[r2SCAN] wolframite InTaO4 (P2/c), +1% uniaxial strain along [010]: a = 4.818 angstrom, lattice parameter b = 5.857 angstrom, length of lattice vector c = 5.161 angstrom, theoretical density = 8.205 g/cc, mean nearest-neighbor separation = 1.963 angstrom, shortest Ta–neighbor distance in the first coordination shell = 1.893 angstrom; vs experiment: InTaO4 (P2/c): a = 4.832 Å (powder XRD, on the paper's own axes)
[r2SCAN] AuBi₃Ca₆Cu₂ (Immm): a = 5.326 angstrom, lattice parameter b = 7.537 angstrom, length of lattice vector c = 15.99 angstrom, theoretical density = 6.164 g/cc, mean nearest-neighbor separation = 3.248 angstrom
[r2SCAN] Cu₂Hf (P6/mmm): a = 4.224 angstrom, length of lattice vector c = 2.873 angstrom, theoretical density = 11.43 g/cc, mean nearest-neighbor separation = 2.570 angstrom, shortest Cu–neighbor distance in the first coordination shell = 2.439 angstrom, maximum distance from Cu to its first-shell neighbors = 2.439 angstrom
[r2SCAN] Ba₂BrH₃ (P3̄m1): a = 4.457 angstrom, length of lattice vector c = 7.623 angstrom, theoretical density = 4.528 g/cc, mean nearest-neighbor separation = 2.777 angstrom, shortest Ba–neighbor distance in the first coordination shell = 2.596 angstrom, maximum distance from Ba to its first-shell neighbors = 2.978 angstrom; vs experiment: a = 4.449 Å (single crystal, single-crystal X-ray diffraction)